First-principles data

a Pourbaix diagram (r²SCAN, with tabulated energies of ions and oxides) run on Au₄Sr₅ (No. 14), pH: 7 finished: driving force to decompose in water at pH 7 and 1.23 V = 3.60 eV per atom, share of its atoms other than O and H that dissolve or leave as gas at pH 7 and 1.23 V = 56 %, volume of the solids with oxygen that it turns into at pH 7 and 1.23 V, over its own = 0.0